Computed values

r²SCAN+U run on Li3UO4 (I4/mmm) (remark: without LO-TO splitting) finished: maximum zone-center phonon frequency (no LO-TO splitting) = 602 1/cm
r²SCAN+rVV10 run on SrLaAuTeSe2 (#63) (remark: without LO-TO splitting) finished: maximum zone-center phonon frequency (no LO-TO splitting) = 173 1/cm
r2SCAN meta-GGA run on chalcopyrite CuAlS2 (I-42d) (remark: without LO-TO splitting) finished: maximum zone-center phonon frequency (no LO-TO splitting) = 442 1/cm [measured: highest zone-centre phonon 446 cm⁻¹ (single crystal, 300 K, Raman scattering)]
r2SCAN meta-GGA run on InVO2(SeO3)2 (Pm) (remark: has imaginary modes; without LO-TO splitting) finished: maximum zone-center phonon frequency (no LO-TO splitting) = 1030 1/cm
r²SCAN+rVV10 run on BaAu2SiSe4 (#23) (remark: without LO-TO splitting) finished: maximum zone-center phonon frequency (no LO-TO splitting) = 414 1/cm
r2SCAN meta-GGA run on Cu3SbSe4 (P-43m) (remark: without LO-TO splitting) finished: maximum zone-center phonon frequency (no LO-TO splitting) = 197 1/cm
r2SCAN meta-GGA run on Rb2Sn2O3 (#166) (remark: without LO-TO splitting) finished: maximum zone-center phonon frequency (no LO-TO splitting) = 697 1/cm
r²SCAN+rVV10 run on CoV2S6 (C2/m) (remark: without LO-TO splitting) finished: maximum zone-center phonon frequency (no LO-TO splitting) = 439 1/cm
r2SCAN meta-GGA run on Na3Cd2SbO6 (#12) (remark: without LO-TO splitting) finished: maximum zone-center phonon frequency (no LO-TO splitting) = 583 1/cm
r2SCAN meta-GGA run on Pd2ZrIn (Fm-3m) (remark: without LO-TO splitting) finished: maximum zone-center phonon frequency (no LO-TO splitting) = 167 1/cm
r2SCAN meta-GGA run on LiPr2OsO6 (P21/c) (remark: without LO-TO splitting) finished: maximum zone-center phonon frequency (no LO-TO splitting) = 707 1/cm
r²SCAN+U run on KTi2F7 (#10) (remark: without LO-TO splitting) finished: maximum zone-center phonon frequency (no LO-TO splitting) = 557 1/cm